Calculated properties

According to HSE06@PBE, Ga4Br7 (R-3m) (-0.75% biaxial strain in the (0001) plane) has a calculated bandgap of 2.91 eV.
According to rev-vdW-DF2, Cu2SnGeO4 (Cm) has a cell length a of 5.442 Å, a unit-cell parameter b of 5.425 Å, a cell length c of 8.324 Å, a crystal density of 5.168 g/cc, a mean NN distance of 1.989 Å and a β (conventional cell) of 90.30 deg.
At the TPSS level, BaSrHfSnO6 (F-43m) shows an electron effective mass m* of 0.34 m₀.
According to GGA-PBE, Ni10ZrBa (P6/mmm) has a cell length a of 4.904 Å, a cell length c of 8.019 Å, a crystal density of 8.106 g/cc, a mean NN distance of 2.490 Å, a minimum first-shell distance around Ni of 2.400 Å and a maximum first-shell Ni–neighbour separation r_max of 2.832 Å.
According to CHGNet 0.3.0+D3(BJ) (machine-learned potential), BST50 (Amm2) ((010)-plane biaxial strain: +1%) has an atomic volume of 12.8 Å^3/atom.
At the PET-OMat-S (machine-learned potential) level, Al2GaInSb4 (P1) (46% unlike-species pairs, Cm ordering) shows an atomic volume of 31.6 Å^3/atom.
According to PBE+U, WNiCd2O6 (R-3) has an E_form of -1.70 eV/atom.
At the LDA level, rock-salt InN (Fm-3m) shows a bulk modulus B of 195 GPa. In experiments on it, the bulk modulus is 170 GPa (rocksalt).
According to HSE06@PBE, Sn2GaTaO6 (P4/mmm) has a calculated min. direct gap of 2.588 eV.
At the GGA-PBE level, GeSnO3 (I4/m) (pressurized to 0.5 GPa) shows a directional harmonic mean hole mass ⟨1/m_h*⟩⁻¹ of 3.907 m₀.
At the PET-OMat-S (machine-learned potential) level, ordered ZnS0.5Se0.5 (P-4m2) shows an E_form of -0.76 eV/atom.
According to GGA-PBE, C15 ZrMo2 (Fd-3m) has a near-Fermi-level density of states (DOS, window half-width ≈ 0.2 eV) of 0.568 states/eV per atom.
According to PET-OMat-S+D3(BJ) (machine-learned potential), ordered AlAs0.5Sb0.5 (P3m1) (+2% [0001] uniaxial strain) has an atomic volume of 26.2 Å^3/atom.
According to SevenNet-l3i5 (machine-learned potential), AuHf2 (I4/mmm) (at the lattice parameters of Hf2Cu) has a min. optical phonon freq. at Γ (imag. as negative) of 94.85 cm⁻¹.
According to GFN1-xTB (tight binding), SiGe (R-3m) (-1% biaxial strain in the (0001) plane) (remark: without LO-TO splitting) has a highest optical phonon frequency at Γ of 452 cm⁻¹. In the lab, Si0.5Ge0.5 (diamond-type random alloy, Fd-3m) shows a highest zone-centre phonon of 490 cm⁻¹ (film, 300 K, Raman scattering).
According to PET-OMat-S (machine-learned potential), ZnTh2 (I4/mcm) has an atomic volume of 27.2 Å^3/atom. As measured, ZnTh2 (I4/mcm) has a volume of 27.33 Å³/atom (diffraction).
According to GGA-PBEsol, Ta2YLuO8 (C2) (at the lattice parameters of LaYTa2O8) has a mean NN distance of 1.978 Å and an average distance from the Lu site to its 8 nearest neighbors of 2.390 Å.
According to PBE+D3(BJ), NbReS3Te (P3m1) has an atomic volume of 18.7 Å^3/atom.
According to GGA-PBE, AlFeBi2O6 (R3) (+3% [0001] uniaxial strain) has an average transverse strain of -0.284 %.
According to WC, AlCu2Ni (F-43m) (pressurized to 6 GPa) has an atomic volume of 11.3 Å^3/atom.
At the GGA-PBE level, Ir2TiZn (Fm-3m) shows an atomic volume of 14.4 Å^3/atom.
At the PET-MAD-S 1.6 (machine-learned potential) level, SnNiCuAg (F-43m) ((001)-plane biaxial strain: +0.5%) shows an E(ε) − E(0) of 0.050 meV/atom and a half-trace of the in-plane stress tensor (compression negative) of 0.154 GPa.
According to RPBE, TiTaBa2O6 (Fm-3m) (remark: doubtful: it includes the strain energy of another functional's geometry) has an E_form of -2.79 eV/atom.
According to LDA (VWN), ScAlYLaO6 (R3) (remark: doubtful) has a directional harmonic mean hole mass ⟨1/m_h*⟩⁻¹ of 1.929 m₀.